Simulation summary

With r2SCAN, we obtain for CaPd2Sn2 in P4/nmm a volume per atom of 22.3 A^3/atom.
With r2SCAN, we obtain for AgVAsO6 in C2/c a volume per atom of 11.2 A^3/atom.
Calculations on Sc2HfZr2 in Cmcm with r2SCAN yield a volume per atom of 23.6 A^3/atom.
Calculations on Ca2V(HPO4)2(PO4)·H2O in C2/c with r2SCAN+U yield a volume per atom of 10.6 A^3/atom. Experimentally, Ca2V(HPO4)2(PO4)·H2O (C2/c) has a volume of 10.66 Å³/atom (296 K, diffraction).
With r2SCAN+U+rVV10, we obtain for K2WOCl5 in I4mm a volume per atom of 24.8 A^3/atom.
With r2SCAN, we obtain for Ba3Pa2As2O5 in I4/mmm a volume per atom of 22.7 A^3/atom.
With r2SCAN, we obtain for Sc3ZrC2S2 in P3m1 a volume per atom of 15.4 A^3/atom.
Calculations on Mg3Ir3CuGa2 in P-62m with r2SCAN yield a volume per atom of 14.5 A^3/atom.
Calculations on C12H11Fe2NO8S2 in P-1 with r2SCAN+rVV10 yield a volume per atom of 11.6 A^3/atom.
Calculations on Sr3AcFe2O8 in Amm2 with r2SCAN+U yield a volume per atom of 13.7 A^3/atom.
With r2SCAN, we obtain for NdCr2Si2 in I4/mmm a volume per atom of 17.9 A^3/atom.
With r2SCAN+U+rVV10, we obtain for CsCo2PuCl8 in R32 a volume per atom of 28.1 A^3/atom.
Calculations on NbMoPt6 in Pmm2 with r2SCAN yield a volume per atom of 15.4 A^3/atom.
With r2SCAN, we obtain for NiZr2Se4 in Cm a volume per atom of 21.9 A^3/atom.
With r2SCAN, we obtain for Nb4Zn2C in Fd-3m a volume per atom of 14.9 A^3/atom.
With r2SCAN, we obtain for Mn3Pt12Au in P4/mmm a volume per atom of 15.2 A^3/atom.